Simulation summary

[PET-OMAD-S (machine-learned potential)] AlGa₆P₂As₅ in R3m: second-order elastic constant C44 = 33.09 GPa, Hill-averaged Poisson ratio = 0.263, empirical-model Hv = 5.776 GPa
[HSE06@PBE] W₂S₃Se in Pm, ultrathin sheet, 2 layers: computed smallest direct gap = 2.176 eV
[r²SCAN] Al₂O₃ in R3̄, (112̄0) slab, 9.6 Å film: E_vac − E_VBM = 7.65 eV
[PBE] In3Al3N4P2 in P3m1, neutral In vacancy (site 2 of 3), 36-atom cell: density of states N(E) averaged over approximately E_F ± 0.4 eV = 0.116 states/eV per atom
[PET-OMat-S (machine-learned potential)] Fe₂Cr in Fmmm (remark: not the ground state): lowest optical phonon frequency at Γ (imaginary shown as negative) = 142.7 1/cm
[rev-vdW-DF2] WSeTe in Imm2: volume per atom = 23.4 Å³/atom
[r²SCAN] CsCl-type CoSi in Pm3̄m, substitutional Ni on the Co site, 1 in 16 (remark: doubtful: the average over energy may be far from the value at the Fermi level itself, and can even change the other way): density of states N(E) averaged over approximately E_F ± 0.4 eV = 0.325 states/eV per atom, spin polarization near the Fermi level = -34.19 %
[PBEsol] Si₂CGe in P3m1, neutral missing Ge atom, 36-atom cell, from the pure elements (remark: doubtful): energy of formation = -1.56 eV
[LDA] Ba₄Se₃S₅ in P1, substitutional Sb on the S site (site 4 of 5), 1 in 15: substitution energy = 1.85 eV
[PBEsol] rutile SnO₂, neutral missing O atom, 24-atom cell, Sn-rich: energy of formation = 1.51 eV
[r²SCAN+D4] Hg₃Cd₂ZnS₃Te₃ in Cm (remark: doubtful: it includes the strain energy of another functional's geometry): mixing energy relative to CdHgSTe and ZnHgSTe in the R3m structure = -0.082 meV/atom
[RPBE] NiPtGeSi in Pmn2₁, (1 0 0) slab, 3.5 Å film: density of states N(E) averaged over approximately E_F ± 0.2 eV = 0.643 states/eV per atom
[PBE] Ge₂SiC in Pmm2, substitutional Al on the C site, 1 in 8: density of states N(E) averaged over approximately E_F ± 0.4 eV = 0.180 states/eV per atom
[r²SCAN+D3(BJ)] Zr₂Hf₃S₃Se₇ in P3m1, neutral Se-on-S antisite defect (site 3 of 3), 45-atom cell, from the pure elements: energy of formation = 0.49 eV
[rev-vdW-DF2] Rh₂YGe₂ in I4/mmm, (1 0 0) slab, 8.2 Å film: density of states N(E) averaged over approximately E_F ± 0.2 eV = 0.560 states/eV per atom
[AM05] Ti₈CN₃ in C222 (remark: doubtful: it includes the strain energy of another functional's geometry): mixing energy relative to Ti₂N and Ti₂C in the I41/amd structure = -6.864 meV/atom
[AM05+U] NbInO₄ in P2/c, substitutional W on the Nb site, 1 in 4: total spin magnetic moment of the cell = 0.999 Bohr magnetons, maximum local spin moment = 0.502 Bohr magnetons
[PET-OMat-S (machine-learned potential)] CsCl-type MnHg in Pm-3m, neutral Mn-on-Hg antisite, 32-atom cell, Hg-rich (remark: doubtful): energy of formation = 0.06 eV
[PBE] YCBr, substitutional N on the C site in a sheet, 25% N: density of states N(E) averaged over approximately E_F ± 0.4 eV = 0.197 states/eV per atom
[r²SCAN] Al₅P₃As₂ in Imm2, (1 0 0) slab, 7.9 Å film: E_vac − E_VBM = 5.89 eV
[PBEsol] Ir₂RuSi₆ in I4/mmm, (1 0 0) slab, 3.9 Å film: work function Φ = 4.76 eV
[HSE06@PBE] BaSiN₂ in Cmce, (0 0 1) slab, 11.3 Å film: computed band gap E_g = 3.07 eV [observed: bulk BaSiN2 (Cmce): band gap 4.1 eV (powder, diffuse reflectance)]
[PBEsol] ZrSi₂ in Fddd: density of states N(E) averaged over approximately E_F ± 0.2 eV = 0.335 states/eV per atom
[PBE+D3(BJ)] zinc-blende SnC in F-43m, Al substituting for Sn, 1 in 16 (remark: doubtful: it includes the strain energy of another functional's geometry): substitution energy = -0.64 eV
[PBE+D3(BJ)] Pt₂HfSe₃S₂Te in Cm: volume per atom = 21.9 Å³/atom
[LDA] ZrCo₂Si₂ in I4/mmm, (1 0 0) slab, 3.7 Å film: work function Φ = 4.88 eV
[LDA] rock-salt CaSe in Fm-3m: computed band gap E_g = 1.94 eV [observed: band gap 3.85 eV]
[LDA] alpha-SnO, ultrathin sheet, 2 layers: E_vac − E_VBM = 4.77 eV [observed: SnO (P4/nmm): ionisation energy 4.65 eV (film, p-type, measured in air, photoelectron spectroscopy in air)]
[PBE] NaLaAg2Zn2 in Cm, (010) surface, 4.7 Å film: density of states N(E) averaged over approximately E_F ± 0.2 eV = 0.632 states/eV per atom
[r²SCAN] CaAl2Si2-type Cd₂BaAs₂, (101̄1) slab, 13.9 Å film: E_vac − E_CBM = 3.78 eV
[revPBE+D3(BJ)] GeSiO₄ in P4̄2₁m, neutral Si-on-Ge antisite defect, 24-atom cell, from the pure elements: energy of formation = -3.03 eV
[LDA] Bi₅SbTe₉ in Cm, ultrathin sheet, 2 layers: E_vac − E_CBM = 4.58 eV